Calculated properties

Calculations on a tetragonal B2AsP(001) slab [I-42d, no. 122] with r2SCAN+rVV10 yield a surface energy of 2.23 J/m2. With the study of a defect in HSE06 (with r2SCAN's lattice and size correction), we obtain for a sulfur monovacancy (V_S) in monoclinic Li2HgIn2S5 [Cm, no. 8] a defect's donor level by HSE06, below the conduction-band bottom of 1.22 eV and a distance of the anion vacancy's deepest level from a band edge, by HSE06 of 0.97 eV. With r2SCAN+rVV10, we obtain for NaPrTe2 [Fd-3m] a bulk modulus of 33 GPa. Calculations on an orthorhombic W3NiB3(130) slab [Cmcm, no. 63] (no spin) with DFT (r2SCAN) yield a work function of 4.97 eV. With DFT (r2SCAN), we obtain for interstitial H in Ti2Ge3Si [Pmma] (remark: in a cell of 24 atoms) a binding energy of one added H atom of -1.05 eV and a volume that one added H atom takes up of 5.7 Å³. Calculations on GeSi3As [P-3m1] with r2SCAN+D4 yield a net moment of 0.00 μB/atom. With r2SCAN+D4, we obtain for monoclinic BiVO4 (BVO) [P2_1/m, no. 11] a volume of 14.7 Å³/atom. As measured, BiVO4 (Pbcn) has a volume of 13.44 Å³/atom (diffraction). Calculations on cubic antiperovskite La3AlN with DFT-PBEsol yield a shear modulus of 45 GPa and a Young's modulus of 112 GPa.